Computed values

compound & symmetry & system & theory & remark & result & measured \\
\hline
Hf4SSe7 & Cm & - & LAK & - & computed bandgap energy 0.8 eV & - \\
CuPt-ordered InP$_{0.5}$As$_{0.5}$ & R3m, No. 160 & - & PBE+D3 & doubtful: the gap is so narrow that the bands may be crossed or inverted & computed smallest direct gap 0.083 eV & - \\
trigonal WMo$_2$S$_4$Se$_2$ & P3m1, No. 156 & - & PBE0@PBE & - & computed bandgap energy 1.9 eV & - \\
orthorhombic AgSbF$_2$Br$_2$ & Pmn2$_1$, No. 31 & - & DFT (LDA) & - & conduction-band effective mass 0.35 m0 & - \\
monoclinic WReS$_2$Se$_2$ & Pm, No. 6 & +1.5% biaxial strain in the (001) plane & DFT (LDA) & - & density of electronic states g(E) within roughly 0.4 eV on either side of the Fermi level 0.405 states/eV per atom; energy difference ΔE with respect to the unstrained lattice 4.496 meV per atom; average in-plane stress (tensile positive) 2.563 GPa & - \\
Nb2CN & P-3m1 & P-3m1 order with 25% unlike pairs & PET-OMat-S (machine-learned potential) & - & E$_{rel}$ (reference: P$\bar{3}$m1 ordering, 8% unlike pairs) -16.82 meV per atom & - \\
zinc-blende GaAs & - & +3% biaxial strain in the (001) plane & DFT (PBE) & - & mean atomic volume 25 Å³ per atom & unstrained GaAs (F-43m): volume = 22.59 Å³/atom (diffraction) \\
NbSnTe$_4$ & - & isolated sheet & DFT (PBE) & - & E$_{vac}$ − E$_F$ 5.0 eV & - \\
rhombohedral NaCu$_3$O$_2$ & R$\bar{3}$m, No. 166 & at 10 GPa & MACE-MPA-0 (machine-learned potential) & doubtful: it relaxed to a cell whose proportions differ from the given one's by over 8% & mean atomic volume 13 Å³ per atom & - \\
monoclinic ordered Sc$_{0.5}$Al$_{0.5}$N & Cm, No. 8 & -1.5% biaxial strain in the (010) plane, other dimensions held & DFT (r2SCAN) & - & nearest-neighbor distance averaged over all atoms 1.916 Å; shortest bond length from Al to its first coordination sphere 1.836 Å; longest center-to-vertex distance in the Al coordination polyhedron 1.941 Å & - \\
pyrochlore Y$_2$Pt$_2$O$_7$ & - & - & DFT (LDA) & - & mean atomic volume 12 Å³ per atom & - \\
trigonal ordered In$_{0.5}$Ga$_{0.5}$P & P3m1, No. 156 & -1% uniaxial strain along [0001] & DFT (PBEsol) & - & a-axis length 3.993 Å; c-axis length 6.523 Å; density ρ 4.544 g cm⁻³; nearest-neighbor distance averaged over all atoms 2.398 Å; shortest bond length from In to its first coordination sphere 2.487 Å; longest center-to-vertex distance in the In coordination polyhedron 2.529 Å & - \\